DFT results

At the LDA level, the gallium sulfide GaS [P$\bar{6}$m2] shows a V/N of 20.5 Å³/atom. When GaS (P63/mmc) is measured, the volume is 21.57 Å³/atom (diffraction).

According to PBEsol, Ag4Cu4Zn3Cd [Pmm2] has a V/N of 15.5 Å³/atom.

At the PBE level, the platinum ruthenium nickel silicide PtRu$_{3}$Ni$_{2}$Si$_{3}$ [Amm2] shows a V/N of 12.9 Å³/atom.

At the r²SCAN level, CdGe$_{2}$O$_{6}$Zn [R3] shows a V/N of 10.6 Å³/atom.